compound & symmetry & system & method & remark & result & measured \\
\hline
R-niobia & - & +2% uniaxial strain along [100], other dimensions held & PW91 & - & hole effective mass (harmonic mean over directions) 2.134 m₀; energy relative to the unstrained structure 4.350 meV atom⁻¹; uniaxial normal stress (compression negative) 5.075 GPa & - \\
BN (boron nitride) & P$\bar{6}$m2 & - & PET-OMat-S (machine-learned potential) & doubtful: it includes the strain energy of another functional's geometry & ΔE relative to P63/mmc -9.17 meV atom⁻¹ & - \\
MoAu$_{7}$ & Fm$\bar{3}$m & - & PET-OMat-S (machine-learned potential) & - & incompressibility 130 GPa & - \\
cubic cadmium telluride & - & - & HSE & - & calculated direct gap E$_{g}$,dir 1.409 eV & band gap 1.45 eV (298 K) \\
HfPtS$_{2}$Te$_{2}$ & Pm & - & GGA-PBE & - & density of states N(E) averaged over approximately E$_{F}$ ± 0.2 eV 0.155 states/eV per atom & - \\
Sn2Si6CGe7 & P3m1 & - & PET-OMat-S (machine-learned potential) & - & C$_{44}$ 25.72 GPa & - \\
TaIrO$_{4}$ & P2$_{1}$/c & - & GGA-PBEsol & - & lowest zone-center optical phonon frequency (negative if imaginary) -87.39 cm^-1 & - \\
TiO$_{2}$ (titania) & P3$_{2}$21 & +1.6% biaxial strain in the (0001) plane & GW (G0W0 from PBE) & - & calculated direct gap E$_{g}$,dir 5.666 eV & unstrained TiO2 (anatase, I41/amd): smallest direct gap 3.5 eV \\
Ni$_{2}$NBr & P$\bar{4}$m2 & - & PET-MAD-S 1.6 (machine-learned potential) & doubtful: it relaxed to a cell whose proportions differ from the given one's by over 8% & C$_{44}$ 6.34 GPa & - \\
zinc-blende ZnS & F$\bar{4}$3m & - & GGA-PBEsol & - & mean clamped-ion dielectric constant 6.064 & electronic permittivity 5.14 (zincblende) \\
zinc-blende GaN & F-43m & - & GGA-PBEsol & without LO-TO splitting & top zone-centre optical mode 537 cm^-1 & highest zone-centre phonon 552 cm⁻¹ \\
ordered Cu$_{2}$Ge$_{0.5}$Si$_{0.5}$O$_{4}$ & I$\bar{4}$ & - & r²SCAN & - & density of states N(E) averaged over approximately E$_{F}$ ± 0.4 eV 0.377 states/eV per atom; degree of spin polarisation around E$_{F}$ -89.80 %; maximum site-projected spin moment 0.665 μB & - \\